Simulation summary

DFT-PBE run on InNi2Sb (Pmn21, #31) finished: density of states within about 0.2 eV of the Fermi level = 0.365 states/eV per atom
r2SCAN+rVV10 run on ScGa2Al3N6 (C2/m) finished: formation energy = -1.18 eV per atom
DFT-PBE run on Al2PtCo (P4/mmm, #123), (110) slab, 6.4 Å film finished: net magnetic moment = 0.06 μB per atom
DFT-r2SCAN run on Ga2In2P3As (Cmm2, #35) finished: calculated widest gap near the Fermi level = 1.036 eV, calculated gap between filled and empty levels = 1.036 eV
DFT-PBEsol run on fluorite-type CoSi2 (Fm-3m), (110) surface, 5.6 Å film finished: work function = 4.95 eV [observed: CoSi2 (Fm-3m): work function 4.4 eV (approximate mid-value of reported values)]
WC run on rock-salt calcium telluride (Fm-3m, #225), (001) slab, 9.4 Å film finished: ionization potential = 4.53 eV
HSE06@PBE run on wurtzite cadmium sulphide, (11-20) slab, 4.2 Å film finished: calculated smallest direct gap = 3.231 eV [observed: bulk CdS (wurtzite, P63mc): band gap 2.42 eV (at Γ)]
r2SCAN+rVV10 run on tetragonal zircon BVO (I41/amd, #141), (110) slab, 5.2 Å film (remark: doubtful: it includes the strain energy of another functional's geometry) finished: surface energy = 0.65 J/m²
DFT-r2SCAN run on H2MgO2, ultrathin sheet finished: mean in-plane Young's modulus of the sheet = 73.93 N/m
AM05 run on Hf3C2N (I4/mmm, #139) finished: density of states within about 0.2 eV of the Fermi level = 0.196 states/eV per atom
r2SCAN+rVV10 run on AlGa2InSc4N8 (Cm, #8) (remark: doubtful: it includes the strain energy of another functional's geometry) finished: energy of mixing from Sc4In3AlN8 and Sc4Ga3AlN8 in the Cm structure = 5.959 meV/atom
DFT-PBEsol run on Si4SnGe3 (Pm-3m, #221) finished: density of states within about 0.4 eV of the Fermi level = 0.557 states/eV per atom
AM05 run on Sc2GeSiO7 (Cm), N substituting for O (site 3 of 5), 14.3% N finished: net spin moment of the cell = 1 μB, largest spin moment on one atom = 0.531 μB
DFT-PBE run on antifluorite sodium telluride, (110) slab, 7.8 Å film finished: calculated smallest direct gap = 2.010 eV
DFT (LDA) run on NbWO4 (Cmmm), (100) surface, 3.5 Å film (remark: doubtful: it includes the strain energy of another functional's geometry) finished: surface energy = 1.80 J/m²
DFT-PBE run on Zn3CdS2Se2 (P3m1, #156), nitrogen substitutional on sulfur (next to 4 Zn), 1 in 8 finished: calculated widest gap near the Fermi level = 0.880 eV, calculated gap between filled and empty levels = 0.000 eV
HSE06+D3(BJ) run on rutile magnesium fluoride, (001) slab, 13.7 Å film finished: calculated smallest direct gap = 8.074 eV [observed: bulk MgF2 (P42/mnm): band gap 12.0 eV]
DFT-PBEsol run on Sn2Ge2H, ultrathin sheet finished: work function = 4.46 eV
DFT-r2SCAN run on Ti2N2O (Cc, #9) finished: lattice constant a = 8.745 Å, lattice constant b = 5.142 Å, lattice constant c = 5.527 Å, β of the conventional cell = 122.5 °
PET-OMat-S (machine-learned potential) run on MnAu2Al (Fm-3m), neutral Au vacancy, 32-atom cell, from the pure elements finished: formation energy = 0.89 eV
DFT-PBEsol run on Ti3ZrBa4O12 (Im-3m, #229) (remark: doubtful: the cell and its end members may not have kept one structure) finished: energy of mixing from BaTiO3 and BaZrO3 in the Pm-3m structure = 6.276 meV/atom
SevenNet-0 (machine-learned potential) run on fcc palladium, substitutional copper atom, 1 in 27 finished: substitution energy = -0.21 eV
DFT-PBEsol run on SnGeS2 (Cm), (010) surface, 3.9 Å film finished: calculated smallest direct gap = 1.508 eV
DFT-PBEsol run on MoPt (Pmma), (100) surface, 9.0 Å film finished: work function = 4.96 eV
PET-OMat-S (machine-learned potential) run on AlSc3 (Pm-3m, #221), (111) slab, 10.1 Å film finished: surface energy = 1.17 J/m²
PET-OMat-S (machine-learned potential) run on In5P3Sb2 (R3m, #160) finished: elastic constant C44 = 20.65 GPa, Poisson's ratio (Hill average) = 0.287, Vickers hardness (empirical estimate) = 3.396 GPa
DFT-r2SCAN run on β-gallium(III) oxide (remark: doubtful: it includes the strain energy of another functional's geometry) finished: formation energy = -2.04 eV per atom [observed: formation enthalpy -2.258 eV/atom (298 K, Kubaschewski thermochemical tables)]
MACE-MPA-0+D3(BJ) (machine-learned potential) run on BiSbTe3 (C2/m, #12), neutral antisite bismuth on the antimony sublattice, 30-atom cell, from the pure elements finished: formation energy = -0.25 eV
DFT-HSE06 run on rhombohedral graphite (carbon) (R-3m, #166), ultrathin sheet, 5 layers (remark: doubtful) finished: work function = 4.34 eV [observed: C (graphene, P63/mmc): work function 4.34 eV (monolayer, film)]
DFT (LDA) run on chalcopyrite LiInTe2 (I-42d) (remark: doubtful: it includes the strain energy of another functional's geometry) finished: formation energy = -0.58 eV per atom
MACE-MPA-0 (machine-learned potential) run on RuTiO4 (P-421m, #113), (100) slab, 7.0 Å film finished: surface energy = 0.95 J/m²
DFT (LDA) run on matlockite-type calcium hydride bromide, ultrathin sheet, 2 layers finished: electron affinity = 3.02 eV